{"compound": "orthorhombic osmium diphosphide", "space_group": "Cmce", "method": "rev-vdW-DF2", "net spin moment [Bohr magnetons per atom]": 0.00}
{"compound": "rhombohedral Ba2Bi2TiNb2O12", "space_group": "R-3m", "method": "MPB, on r2SCAN with the gap of HSE06", "minimum waveguide pitch (two guides, λ = 450 nm) [nm]": 574}
{"compound": "orthorhombic ordered LiTa0.5Nb0.5O2", "space_group": "Pmma", "method": "HSE06 hybrid DFT", "calculated energy band gap [eV]": 2.53}
{"compound": "marcasite-type ruthenium diphosphide", "method": "r2SCAN meta-GGA", "modulus of rigidity (G) [GPa]": 152, "Young's modulus (Y) [GPa]": 365}
{"compound": "orthorhombic TaMo2S6", "space_group": "Cmcm", "method": "r2SCAN meta-GGA", "net spin moment [Bohr magnetons per atom]": 0.00}
{"compound": "orthorhombic strontium plumbate", "method": "r2SCAN meta-GGA", "mean atomic volume [Å^3/atom]": 14.8, "experiment": "volume 14.54 Å³/atom (diffraction)"}
{"compound": "tetragonal CsCuHg5As4Te4Se8", "space_group": "I-4", "method": "an optimally tuned hybrid (PBE-based, with a spin-orbit correction)", "calculated direct–fundamental bandgap difference (optimally tuned hybrid functional) [eV]": 0.03}
{"compound": "AcInBiSb", "space_group": "P21/m", "method": "r2SCAN meta-GGA", "mean atomic volume [Å^3/atom]": 33.0}
{"compound": "orthorhombic HfZrCu", "space_group": "Fmmm", "system": "(210) surface", "method": "r2SCAN meta-GGA", "E_surf [J/m²]": 1.90}
{"compound": "trigonal Ge4Te5", "space_group": "P-3m1", "method": "r2SCAN+rVV10", "mean atomic volume [Å^3/atom]": 27.9}
{"compound": "tetragonal beryllium arsenide", "space_group": "P-4m2", "method": "r2SCAN meta-GGA", "net spin moment [Bohr magnetons per atom]": 0.00}
{"compound": "IrPdIn2", "space_group": "Fm-3m", "method": "r2SCAN+rVV10", "mean atomic volume [Å^3/atom]": 16.9}
{"compound": "orthorhombic WTc2H", "space_group": "Immm", "system": "(013) surface", "method": "r2SCAN+rVV10", "E_surf [J/m²]": 2.71}
{"compound": "clinopyroxene-type lithium metavanadate", "method": "r2SCAN, of the electrons alone, at long wavelengths", "linear birefringence": 0.192, "index of refraction": 1.913}
{"compound": "rhombohedral Pt16Sn16S15", "space_group": "R3", "method": "r2SCAN meta-GGA", "net spin moment [Bohr magnetons per atom]": 0.00}
{"compound": "hexagonal silicon carbide", "space_group": "P6_3/mmc", "system": "(20-23) surface", "method": "r2SCAN meta-GGA", "E_surf [J/m²]": 2.37, "experiment": "SiC (phase not stated): mean surface energy 2.8 J/m² (ceramic)"}
{"compound": "orthorhombic WIrPt", "space_group": "Imm2", "system": "spin-orbit: if heavy", "method": "Ziman's formula (on r2SCAN's electron-phonon coupling, with PBEsol's spin-orbit correction)", "phonon-limited TCR at 300 K (r2SCAN, including any SOC correction) [% per K]": 0.354}
{"compound": "cubic Na16Ga4GeTe12", "space_group": "I23", "method": "r2SCAN meta-GGA", "mean atomic volume [Å^3/atom]": 29.1}
{"compound": "CaSc2Se4", "space_group": "P2/m", "method": "r2SCAN+rVV10", "LTC in the direction of easiest heat flow at 300 K from the phonon Boltzmann equation at the r2SCAN level [W m-1 K-1]": 7.75}
{"compound": "cubic nickel digermanide", "space_group": "Fm-3m", "method": "r2SCAN, for its lowest face", "surface formation energy per unit area [J/m²]": 0.80, "electron work function [eV]": 4.55}
{"compound": "hexagonal LuCuO2", "space_group": "P6_3/mmc", "method": "r2SCAN meta-GGA", "calculated energy band gap [eV]": 2.75}
{"compound": "Mg2BiN", "space_group": "P63/mmc", "method": "r2SCAN meta-GGA", "calculated energy band gap [eV]": 0.00}
{"compound": "monoclinic Zn4PdO5", "space_group": "P2/m", "method": "DD-r2SCANH with spin-orbit coupling", "calculated energy band gap [eV]": 1.96}
{"compound": "beta-gallium(III) nitride", "system": "(331) surface", "method": "r2SCAN meta-GGA", "remark": "may be polar", "E_surf [J/m²]": 2.64}